TlZnP3O9 (Pbcm): theory against experiment

Volume. Experiment gives 14.10 Å³/atom (diffraction). Calculations give 14.24 Å³/atom with r²SCAN.